Calculated properties

Experiment gives EuSb2Zn2 (P-3m1) at ambient pressure a band gap of 0.45 eV (295 K). RPBE gives trigonal EuSb2Zn2 (P-3m1, no. 164) (at a pressure of 6 GPa) a computed VBM–CBM gap of 0.0 eV.
PBE gives orthorhombic CoCuRu2 (Pmmm, no. 47) (+1.5% (001) biaxial strain) (remark: doubtful) a computed VBM–CBM gap of 0.0 eV.
GW (G₀W₀@LDA) predicts that tetragonal HfGeO4 (hafnium germanate) (P-4m2, no. 115) has a computed VBM–CBM gap of 2.5 eV.
r2SCAN gives orthorhombic MoNb2S8W (Pmm2, no. 25) (+2% (010) biaxial strain) a computed VBM–CBM gap of 0.0 eV.